First-principles data

LaMn2Ge2 (lanthanum manganese germanide) (space group I4/mmm, tetragonal), -3% equibiaxial strain in (001); DFT (PBEsol); net moment 0.84 μB per atom [observed: unstrained LaMn2Ge2 (I4/mmm): saturation moment per atom 0.624 μB (single crystal, 10 K, SQUID magnetometry)]
intermetallic Cu2Co3Ni3 (space group P4mm, tetragonal); DFT (PBE); net moment 0.82 μB per atom
intermetallic Mn5Pt2Pd3 (space group P2/m, monoclinic), +2.4% equibiaxial strain in (010); DFT (PBE); net moment 2.22 μB per atom
TaMn2 (space group P63/mmc); DFT (r2SCAN); net moment 0.79 μB per atom
AgCrTiS4 (silver chromium titanium sulfide) (space group P2/m, monoclinic), in the AgCrHfS4 lattice; DFT (PBE); net moment 0.43 μB per atom
ordered CoGe0.4Si0.6 (space group P4/mmm, tetragonal); DFT (PBEsol); net moment 0.26 μB per atom
intermetallic Fe6PtNi5 (space group P4/mmm, tetragonal), +0.8% [110] uniaxial strain; DFT (PBE); net moment 1.65 μB per atom
MnPbO4 (manganese lead oxide) (space group Cmmm, orthorhombic), in the MnSnO4 lattice; mBJ; net moment 0.50 μB per atom
MnCoC2O6 (space group R-3, rhombohedral); AM05; net moment 0.20 μB per atom
ErHfC4 (space group Pmmm), +1% biaxial strain in the (010) plane; DFT (PBEsol); net moment 0.40 μB per atom
Hf2CoPt3Si4 (hafnium cobalt platinum silicide) (space group C222, orthorhombic); LAK; net moment 0.11 μB per atom
WTaFe2 (space group Fm-3m); DFT (PBEsol); net moment 0.67 μB per atom
CrVMoO7 (chromium vanadium molybdenum oxide) (space group P-1, triclinic); DFT (r2SCAN); net moment 0.30 μB per atom
Mn3CuAs2 (space group P4mm), +3.6% uniaxial strain along [110], other dimensions held; DFT-LDA; net moment 1.20 μB per atom
Ta2V3Ge (tantalum vanadium germanide) (space group P6_3/mmc, hexagonal); DFT (PBE); net moment 0.00 μB per atom
iron monoaluminide (space group Pm-3m, cubic); RPBE; net moment 0.37 μB per atom